Simulation summary

Calculations on FeSeS [P21/c] with GGA-PBEsol (remark: doubtful) yield a directional harmonic mean hole mass ⟨1/mh*⟩⁻¹ of 1.823 mₑ.
Calculations on GaMgScSe₄ [P222] with LDA yield a directional harmonic mean hole mass ⟨1/mh*⟩⁻¹ of 1.423 mₑ, a GH of 10.20 GPa, a modulus of elasticity (Hill average) of 27.94 GPa, a frequency of the highest optical mode at Γ in the computed cell of 305.5 1/cm, a Poisson's ratio (Voigt–Reuss–Hill average) of 0.370 and a speed of sound (longitudinal, polycrystalline) of 3.438 km/s.
With TASK, we obtain for ReSTe [P1̄] a directional harmonic mean hole mass ⟨1/mh*⟩⁻¹ of 0.709 mₑ.
With GGA-PBEsol, we obtain for InScSe₃Zn [Cmcm] a directional harmonic mean hole mass ⟨1/mh*⟩⁻¹ of 1.219 mₑ, a GH of 15.32 GPa, a modulus of elasticity (Hill average) of 39.91 GPa, a Poisson's ratio (Voigt–Reuss–Hill average) of 0.303 and a speed of sound (longitudinal, polycrystalline) of 3.146 km/s.
With r²SCAN, we obtain for ordered Ag₂HgSi₀.₅Ge₀.₅Se₂Te₂ [C2] a directional harmonic mean hole mass ⟨1/mh*⟩⁻¹ of 0.151 mₑ and a mixing energy relative to Ag₂HgGeSe₂Te₂ and Ag₂HgSiSe₂Te₂ in the C2 structure of 0.545 meV/atom.
Calculations on an ultrathin sheet of F₈MgSb₂ [C2/m] (2-layer) with PBEsol+D3(BJ) yield a directional harmonic mean hole mass ⟨1/mh*⟩⁻¹ of 2.333 mₑ.
With M11-L, we obtain for Ag3LaGa2O6 [C2/m] (remark: doubtful) a directional harmonic mean hole mass ⟨1/mh*⟩⁻¹ of 1.558 mₑ.
With GGA-PBEsol, we obtain for ordered AlAs₀.₂P₀.₆Sb₀.₂ [Cm] a directional harmonic mean hole mass ⟨1/mh*⟩⁻¹ of 0.340 mₑ, a GH of 40.23 GPa, a modulus of elasticity (Hill average) of 102.5 GPa, a frequency of the highest optical mode at Γ in the computed cell of 430.6 1/cm, a mixing energy relative to Al₅As₄Sb and Al₅P₄Sb in the Imm2 structure of 2.239 meV/atom and a Poisson's ratio (Voigt–Reuss–Hill average) of 0.274.
When CuInSe2 (I-42d) is measured, the shear modulus is 21.81 GPa (polycrystal, 295 K, from pulse-echo speeds of sound). When CuInSe2 (chalcopyrite, I-42d) is measured, the hole mass is 0.72 m_e (Burstein-Moss shift) and the Young's modulus is 68.8 GPa (ultrasound). With LDA+U, we obtain for CuInSe₂ [I4̄2m] a directional harmonic mean hole mass ⟨1/mh*⟩⁻¹ of 1.257 mₑ, a GH of 10.88 GPa, a modulus of elasticity (Hill average) of 28.76 GPa, an elastic stiffness coefficient c11 of 42.87 GPa, an elastic stiffness coefficient c12 of 33.17 GPa and an elastic stiffness coefficient c13 of 16.12 GPa.
With r²SCAN, we obtain for ordered Ba₀.₇₅Sr₀.₂₅O [Cmmm] a directional harmonic mean hole mass ⟨1/mh*⟩⁻¹ of 0.978 mₑ, a GH of 41.05 GPa, a modulus of elasticity (Hill average) of 105.0 GPa, a Poisson's ratio (Voigt–Reuss–Hill average) of 0.279, a speed of sound (longitudinal, polycrystalline) of 4.815 km/s and a transverse wave speed cT in a polycrystalline solid of 2.667 km/s.
With r2SCAN+D3(BJ)-ATM, we obtain for an ultrathin sheet of ordered ReS₀.₅Te₁.₅ [P1̄] (2-layer) a directional harmonic mean hole mass ⟨1/mh*⟩⁻¹ of 2.075 mₑ.
Calculations on Pb2Hg2SeS3 [P3m1] with r²SCAN yield a directional harmonic mean hole mass ⟨1/mh*⟩⁻¹ of 0.838 mₑ and a mixing energy relative to PbHgS₂ and PbHgSe₂ in the P3m1 structure of 3.316 meV/atom.
Calculations on AgCd₂Cu₃I₈ [C2] with GFN1-xTB (tight binding) yield a directional harmonic mean hole mass ⟨1/mh*⟩⁻¹ of 0.850 mₑ and a mixing energy relative to Ag₂CdI₄ and Cu₂CdI₄ in the I4̄2m structure of -2.551 meV/atom.
Calculations on a sheet of BSe [Fmm2] (3 layers) with LDA yield a directional harmonic mean hole mass ⟨1/mh*⟩⁻¹ of 6.770 mₑ.
With r²SCAN, we obtain for ordered Pb₄SnSe₁.₅S₁.₅Te₂ [Amm2] a directional harmonic mean hole mass ⟨1/mh*⟩⁻¹ of 0.213 mₑ.
With r²SCAN, we obtain for Cu₂LaO₄Y [P3̄m1] (remark: doubtful) a directional harmonic mean hole mass ⟨1/mh*⟩⁻¹ of 2.966 mₑ.
With revTPSS, we obtain for Ca2ZrSnN4 [P2/m] a directional harmonic mean hole mass ⟨1/mh*⟩⁻¹ of 0.383 mₑ.
Calculations on AuCsPRb [Ama2] with MS-B86bl yield a directional harmonic mean hole mass ⟨1/mh*⟩⁻¹ of 1.518 mₑ.
With GGA-PBEsol, we obtain for Sc2InGa2N5 [C2/m] (remark: doubtful) a directional harmonic mean hole mass ⟨1/mh*⟩⁻¹ of 0.658 mₑ.
With GGA-PBEsol, we obtain for Ca9Te2SeC9 [P-62m] a directional harmonic mean hole mass ⟨1/mh*⟩⁻¹ of 0.437 mₑ, a GH of 26.00 GPa, a modulus of elasticity (Hill average) of 68.04 GPa, a frequency of the highest optical mode at Γ in the computed cell of 1712 1/cm, a median optical transition energy E_med of 4.514 eV and a mixing energy relative to Ca₃SeC₃ and Ca₃TeC₃ in the P6̄m2 structure of 2.643 meV/atom.
With GGA-PBEsol, we obtain for ordered Cd₀.₅Hg₀.₅BeTe₂ [I4̄2m] a directional harmonic mean hole mass ⟨1/mh*⟩⁻¹ of 0.196 mₑ, a GH of 22.42 GPa, a modulus of elasticity (Hill average) of 58.52 GPa, an elastic stiffness coefficient c11 of 67.85 GPa, an elastic stiffness coefficient c12 of 38.69 GPa and an elastic stiffness coefficient c13 of 40.61 GPa.
With r²SCAN, we obtain for ordered Sn₂HgSe₁.₅Te₁.₅ [Pm] a directional harmonic mean hole mass ⟨1/mh*⟩⁻¹ of 1.163 mₑ and a median optical transition energy E_med of 2.197 eV.
Calculations on FrAgS [Cmcm] with GGA-PBEsol yield a directional harmonic mean hole mass ⟨1/mh*⟩⁻¹ of 0.982 mₑ, a GH of 5.60 GPa, a modulus of elasticity (Hill average) of 14.11 GPa, a Poisson's ratio (Voigt–Reuss–Hill average) of 0.260, a speed of sound (longitudinal, polycrystalline) of 1.711 km/s and a transverse wave speed cT in a polycrystalline solid of 0.975 km/s.
With PBEsol+D3, we obtain for B₃GaN₄ [P4̄3m] a directional harmonic mean hole mass ⟨1/mh*⟩⁻¹ of 0.701 mₑ, a GH of 228.4 GPa, a modulus of elasticity (Hill average) of 555.0 GPa, a frequency of the highest optical mode at Γ in the computed cell of 1052 1/cm, a mixing energy relative to GaN and BN in the F4̄3m structure of 371.7 meV/atom and a Poisson's ratio (Voigt–Reuss–Hill average) of 0.215.